{"formula": "CaLu2O4", "sg": "P4_122, No. 91", "xc": "a hybrid's calculation of manganese's light (HSE06 ΔSCF on r2SCAN+U's structure, scaled to measurement)", "photon energy of Mn(II) emission [eV]": 1.96}
{"formula": "HfTi4N5", "sg": "P63/mmc", "case": "interstitial H", "xc": "r2SCAN", "binding energy for single-H insertion [eV]": -0.58, "volume change on inserting one H atom [Å³]": 2.9, "H-induced change in net cell magnetic moment (one atom added) [μB]": 0.00}
{"formula": "LiYHf5Zr10O30", "sg": "P1, No. 1", "xc": "r2SCAN", "bulk modulus B [GPa]": 184}
{"formula": "LiTiPt2 (331) surface", "sg": "Fm-3m, No. 225", "xc": "r2SCAN", "work function φ [eV]": 4.1}